{"compound": "Ti2Pt2S3Se5", "space_group": "Pm", "system": "neutral S vacancy (site 1 of 3), 24-atom cell, from the pure elements", "method": "MACE-MPA-0 (machine-learned potential)", "remark": "doubtful: it includes the strain energy of another functional's geometry", "formation energy [eV]": 2.35}
{"compound": "In2Ni2Mg3", "space_group": "R-3m", "method": "LDA", "density of states within about 0.2 eV of the Fermi level [states/eV per atom]": 0.325}
{"compound": "CoAu2Zn5", "space_group": "I4/mmm", "method": "r2SCAN", "lattice constant a [Å]": 3.957, "lattice constant c [Å]": 14.46, "density [g/cm³]": 11.44, "mean distance to the nearest neighbour [Å]": 2.587, "shortest distance between two atoms [Å]": 2.563}
{"compound": "ordered Sn0.3125Ge0.3125Si0.375", "space_group": "P3m1", "system": "indium replacing germanium (In_Ge) (site 5 of 5), 1 in 15", "method": "r2SCAN", "substitution energy [eV]": 0.11}
{"compound": "In2Pd", "space_group": "I4/mcm", "method": "r2SCAN", "volume [Å³/atom]": 20.5}
{"compound": "TaW2MoP4", "space_group": "P-6m2", "system": "(11-20) surface, 6.5 Å film", "method": "PBEsol", "density of states within about 0.2 eV of the Fermi level [states/eV per atom]": 0.819}
{"compound": "Pt3Ni2Sc", "space_group": "Cmmm", "method": "vdW-DF-cx", "remark": "doubtful: it includes the strain energy of another functional's geometry", "formation energy [eV/atom]": -0.48}
{"compound": "Ni2Cu4Sc2Ge", "space_group": "C2/m", "method": "OFR2", "density of states within about 0.4 eV of the Fermi level [states/eV per atom]": 0.516}
{"compound": "Mg6ZnGa", "space_group": "Fmmm", "system": "Sn substituting for Mg (next to 2 Ga, 8 Mg and 2 Zn), 1 in 24", "method": "optB88-vdW", "density of states within about 0.4 eV of the Fermi level [states/eV per atom]": 0.387}
{"compound": "LuSbI6", "space_group": "C2", "system": "sheet, 3 layers", "method": "LDA", "ionization potential [eV]": 6.36}
{"compound": "IrIn3", "space_group": "Pnma", "system": "(110) surface, 5.5 Å film", "method": "vdW-DF-C09", "calculated band gap [eV]": 0.00, "experimental value": "bulk IrIn3 (P42/mnm): band gap 0 eV (metallic, no gap)"}
{"compound": "FePd2Zn", "system": "(110) film, about 8 Å thick, with In for the outermost Zn", "method": "PBEsol", "magnetic moment [μB/atom]": 0.83}